Computed values

Task: estimate the r2SCAN result for CsTb7Ni4Cu12Si14Sb2 in P4/mmm.
Answer: mean atomic volume 17 A^3/atom

Task: estimate the r2SCAN result for LiPd2Al3 in P-3m1.
Answer: mean atomic volume 14 A^3/atom

Task: estimate the r2SCAN result for Y7ThN8 in P4/mmm.
Answer: mean atomic volume 15 A^3/atom

Q: What does r2SCAN give for V3Ni10Cu5Pb2 in Amm2?
A: The mean atomic volume is 13 A^3/atom.

Task: estimate the r2SCAN+rVV10 result for Li3AlN2 in Ia-3.
Answer: mean atomic volume 9 A^3/atom
Experimentally, Li3AlN2 (Ia-3) has a volume of 8.87 Å³/atom (diffraction).

Q: What does r2SCAN give for VSb2 in I4/mcm (no spin)?
A: The mean atomic volume is 20 A^3/atom.
When VSb2 (I4/mcm) is measured, the volume is 20.18 Å³/atom (293 K, diffraction).

Q: What does HSE06 give for NaAgGa2O4 in P-3m1?
A: The mean atomic volume is 11 A^3/atom.

Task: estimate the HSEsol result for ZnBe4O5 in Cmc2_1.
Answer: mean atomic volume 8 A^3/atom

Task: estimate the r2SCAN result for Zr4SiCN4 in R3m.
Answer: mean atomic volume 12 A^3/atom

Q: What does r2SCAN give for Be2GaPN4 in Pmn2_1?
A: The mean atomic volume is 9 A^3/atom.

Task: estimate the r2SCAN+rVV10 result for Cs2VSbSeS4 in Pnma.
Answer: mean atomic volume 34 A^3/atom

Task: estimate the r2SCAN+rVV10 result for K2Zn21Se22 in P-4m2.
Answer: mean atomic volume 23 A^3/atom

Task: estimate the r2SCAN result for Ca2Mg3CdP4 in P-3m1.
Answer: mean atomic volume 22 A^3/atom

Task: estimate the r2SCAN+rVV10 result for Ta4Fe3CoSi4 in Pm.
Answer: mean atomic volume 13 A^3/atom

Q: What does PBEsol give for Ca2Y3Ge3 in P6_3/mcm?
A: The mean atomic volume is 25 A^3/atom.

Q: What does r2SCAN+U give for La4NiO8 in Cmmm?
A: The mean atomic volume is 14 A^3/atom.